Simulation summary

wurtzite GaP; hybrid DFT (HSE06); computed band gap: 2.11 eV; vs lab value: GaP (P63mc): band gap 2.19 eV (nanostructure, film, 10 K, photoluminescence excitation)
triclinic SiO2 (P1), under biaxial strain of -2.4% in the (001) plane; DFT (PBEsol); longest distance from Si to its first shell of neighbours: 1.642 Å; strain normal to the (001) plane: 1.996 %
Fe4Co (Fmmm), +6.75% shear strain between [100] and [010]; MEAM (force field); energy relative to the unstrained cell: 21.15 meV/atom; shear stress: 8.672 GPa
monoclinic CrPtTe4 (P2/m), at 8 gigapascals; rev-vdW-DF2; computed band gap: 0.00 eV
orthorhombic MgSiAs2O8 (Amm2), [010] axis strained uniaxially by +2%; DFT (PBEsol); energy relative to the unstrained cell: 3.338 meV/atom; uniaxial stress, positive in tension: 4.954 GPa
Cu2AuAg (Pmm2), +0.5% biaxial strain in the (001) plane; DFT (PBEsol); volume: 14.4 Å³/atom
tetragonal Sr2RuNbO6 (I4/m), under biaxial strain of -4.5% in the (001) plane; optB88-vdW; net magnetic moment: 0.09 μB/atom
rhombohedral Rh3Pb2Te2 (R-3m); DFT (r2SCAN) (remark: without LO-TO splitting); highest zone-center phonon frequency: 241 cm-1
tetragonal Pt2GeSi (P4/mmm), at 4 gigapascals; PET-OMat-S (machine-learned potential); volume: 15.3 Å³/atom
orthorhombic Pd2Ag3Cu2Ga (Pmmm), in the unit cell of Ni2Ag3Cu2Ga; DFT (PBE); mean distance to the nearest neighbour: 2.627 Å; mean distance from the Pd site to its 12 nearest neighbours: 2.722 Å
tetragonal MoGeSi (I4mm), +1.5% biaxial (001) strain at constant perpendicular cell length; PET-OMat-S (machine-learned potential); energy relative to the unstrained cell: 8.397 meV/atom; mean in-plane stress, positive in tension: 6.082 GPa
KLaSiS4 (P21/m), +1.2% biaxial strain in the (001) plane; HSE06@PBE; computed band gap: 3.86 eV
monoclinic YLuSi2O7 (C2), [010] axis strained uniaxially by +0.75%; HSE06@PBE; computed band gap: 6.76 eV
GaB2N2As (P3m1), at 7.5 GPa; DFT (PBEsol); density of states within about 0.2 eV of the Fermi level: 0.064 states/eV per atom
hexagonal BN (P-6m2), [11-20] axis strained uniaxially by +3%; DFT (LDA); computed band gap: 4.08 eV; vs lab value: unstrained BN (P-6m2): optical gap 6.04 eV (deep-UV cryogenic micro-photoluminescence of the exciton)
Hf3ZrO8 (C2/m), -3% biaxial strain in the (001) plane; LAK; hole mass (harmonic mean over directions): 2.696 m_e; energy relative to the unstrained cell: 23.74 meV/atom; mean in-plane stress, positive in tension: -9.949 GPa